r2SCAN meta-GGA gives NbMoN2 (P-6m2) (under 5 GPa) a mean atomic volume of 10 A^3/atom. PET-OMat-S (machine-learned potential) gives WMo2N3 (P-6m2) ((11-20)-plane biaxial strain: +1%) a mean atomic volume of 10 A^3/atom. PBE+U predicts that MgNi2Ta2O8 (C2/c) has a mean atomic volume of 11 A^3/atom. Experiment gives HgSe (F-43m) a volume of 28.15 Å³/atom (diffraction). DFT (PBE) predicts that wurtzite HgSe has a mean atomic volume of 31 A^3/atom.